Simulation summary

We ran PBE on lead titanium tantalum oxide (Pb2TiTaO6) (space group P4/mmm) and found that its cell volume per atom is 13.1 Å³ per atom.
We ran PBE on CdMnO2 (space group R-3m) (at 15 GPa) and found that its net spin moment is 1.24 μB/atom.
When rock-salt YS (space group Fm-3m) is calculated with PBEsol, the lattice parameter a is 5.458 Å, the mass density is 4.942 g/cm3 and the average nearest-neighbour interatomic distance is 2.729 Å. In the lab, it shows a = 5.466 Å (NaCl type) and a density of 4.95 g/cm³.
When platinum gold nickel silicide (PtAuNi2Si2) (space group P3m1) is calculated with r²SCAN, the cell volume per atom is 14.0 Å³ per atom.
When yttrium lutetium oxide (YLuO3) (space group R-3c) (at the lattice parameters of LaLuO3) is calculated with HSE06+D3(BJ)-ATM, the calculated lowest direct band-gap energy E_dir is 4.661 eV.
We ran SevenNet-0 (machine-learned potential) on magnesium cadmium zinc oxide (Mg4CdZnO6) (space group P-3m1) (under uniaxial strain of -2% in the [11-20] direction) and found that its E(ε) − E(0) is 2.562 meV per atom and its axial stress under uniaxial loading (tensile positive) is -4.002 GPa.
When ordered AlP0.5As0.5 (space group P3m1) (under uniaxial strain of -2% in the [0001] direction) is calculated with LDA, the calculated E_g is 1.61 eV.
When GaBNSb (space group Pmn21) is calculated with PET-MAD-S 1.6 (machine-learned potential), the lowest Γ-point phonon frequency excluding acoustic modes (imaginary reported as negative) is 98.95 1/cm.
When Be2Hf2AlSb (space group P-6m2) (+1.6% biaxial strain in the (0001) plane, other dimensions held) is calculated with LDA, the density of states within about 0.2 eV of the Fermi energy is 0.185 states/eV per atom, the E(ε) − E(0) is 7.590 meV per atom and the average in-plane normal stress (+ tensile, − compressive) is 4.820 GPa.
When Nb2AsP (space group Imm2) (+3.6% shear strain between [100] and [010]) is calculated with PBE, the average nearest-neighbour interatomic distance is 2.544 Å, the min. P–1NN distance is 2.532 Å and the maximum distance from P to its first-shell neighbors is 2.613 Å.
When ordered InP0.5As0.5 (space group P-4m2) is calculated with PBEsol (remark: without LO-TO splitting), the highest optical phonon frequency at Γ is 295 1/cm.
We ran MACE-MPA-0 (machine-learned potential) on Sr3ZrHf2O9 (space group P4/mmm) (-1.5% biaxial strain in the (110) plane) and found that its E(ε) − E(0) is 6.518 meV per atom and its average in-plane normal stress (+ tensile, − compressive) is -4.949 GPa.
We ran PBE+D3(BJ) on ordered W0.5Mo0.5S2 (space group P-6m2) (under biaxial strain of +3% in the (0001) plane) and found that its lattice parameter a is 3.245 Å, its unit-cell parameter c is 11.99 Å, its mass density is 6.197 g/cm3, its average nearest-neighbour interatomic distance is 2.424 Å, its min. W–1NN distance is 2.427 Å and its maximum distance from W to its first-shell neighbors is 2.427 Å.
When intermetallic LiZn2 (space group P6/mmm) is calculated with PBE+D3(BJ), the cell volume per atom is 14.3 Å³ per atom.
We ran PET-OMat-S (machine-learned potential) on ScInBN3 (space group C2/m) and found that its cell volume per atom is 12.5 Å³ per atom.
We ran SevenNet-l3i5+D3(BJ) (machine-learned potential) on Al4TeSe2S (space group P3m1) (under uniaxial strain of -0.8% in the [1-100] direction) and found that its E(ε) − E(0) is 0.301 meV per atom and its axial stress under uniaxial loading (tensile positive) is -0.473 GPa.
When magnesium cadmium zinc oxide (MgCd2ZnO4) (space group Pm) is calculated with SevenNet-0 (machine-learned potential), the ΔH_f is -1.53 eV per atom.
When sodium tin oxide (Na4SnO3) (space group Cc) (under biaxial strain of -0.8% in the (100) plane) is calculated with r²SCAN, the reciprocal of the direction-averaged inverse hole effective mass is 1.958 m_0, the E(ε) − E(0) is 0.414 meV per atom and the average in-plane normal stress (+ tensile, − compressive) is -0.609 GPa.
We ran rev-vdW-DF2 on ordered W0.5Mo0.5Te2 (space group C2/m) (under uniaxial strain of -0.8% in the [001] direction) and found that its maximum distance from Mo to its first-shell neighbors is 2.732 Å and its average lateral strain is 0.158 %.
We ran PET-OMat-S (machine-learned potential) on In3NPAs (space group P3m1) (+1.5% [0001] uniaxial strain, lateral dimensions fixed) and found that its E(ε) − E(0) is 2.101 meV per atom and its axial stress under uniaxial loading (tensile positive) is 1.841 GPa.
When Tl6NbAsSe8 (space group P-43m) (under biaxial strain of -3% in the (001) plane) is calculated with GLLB-SC, the reciprocal of the direction-averaged inverse hole effective mass is 0.883 m_0.
When LaIn2BO6 (space group R32) is calculated with PET-OMAD-S (machine-learned potential), the cell volume per atom is 12.8 Å³ per atom.
When AlB2N2P (space group Amm2) is calculated with LDA (remark: doubtful: it includes the strain energy of another functional's geometry), the ΔH_f is -0.59 eV per atom.
We ran r²SCAN on PbZnSTe (space group P4/mmm) (at p = 0.5 GPa) and found that its lattice parameter a is 4.048 Å, its unit-cell parameter c is 6.211 Å, its mass density is 7.051 g/cm3, its average nearest-neighbour interatomic distance is 2.863 Å, its min. Te–1NN distance is 2.863 Å and its maximum distance from Te to its first-shell neighbors is 3.106 Å.
We ran PBE on hafnium tungsten oxide (HfWO5) (space group Pm) (under biaxial strain of -1.5% in the (100) plane) and found that its lattice parameter a is 3.939 Å, its unit-cell parameter b is 3.768 Å, its unit-cell parameter c is 6.558 Å, its mass density is 7.628 g/cm3, its average nearest-neighbour interatomic distance is 1.897 Å and its min. O–1NN distance is 1.802 Å.
When PtBi2 (space group P31m) is calculated with r²SCAN, the density of states within about 0.2 eV of the Fermi energy is 0.369 states/eV per atom.
We ran MACE-MPA-0 (machine-learned potential) on palladium cobalt silicide (PdCoSi2) (space group P21/m) (remark: without LO-TO splitting) and found that its highest optical phonon frequency at Γ is 353 1/cm.
We ran r2SCAN+SOC on intermetallic IrRhPt6 (space group P-6m2) (remark: doubtful: it includes the strain energy of another functional's geometry) and found that its ΔH_f is 0.10 eV per atom.
When ordered Ta0.5Nb0.5P (space group Imm2) is calculated with LDA, the cell volume per atom is 15.3 Å³ per atom.
When Nb3W3Co6Ag (space group Cm) is calculated with PBEsol, the mass density is 12.37 g/cm3, the average nearest-neighbour interatomic distance is 2.452 Å, the lattice parameter a is 8.346 Å, the unit-cell parameter b is 4.823 Å, the unit-cell parameter c is 9.058 Å and the β (conventional cell) is 108.0 degrees.
When Fe2As (diiron arsenide) (space group P4/nmm) is calculated with PBEsol, the density of states within about 0.2 eV of the Fermi energy is 0.990 states/eV per atom, the spin polarisation near the Fermi level is -73.02 % and the maximum local spin moment is 2.200 Bohr magnetons. Experiment gives it an ordered moment of 1.28 μB (Cu2Sb type, for Fe, M(I) site).
When ordered PbS0.5Se0.5 (space group R-3m) (initial symmetry: Cm (No. 8)) is calculated with BLYP, the calculated lowest direct band-gap energy E_dir is 0.820 eV. Experimentally, PbS0.5Se0.5 (alloy, Fm-3m) has a band gap of 0.33 eV (300 K).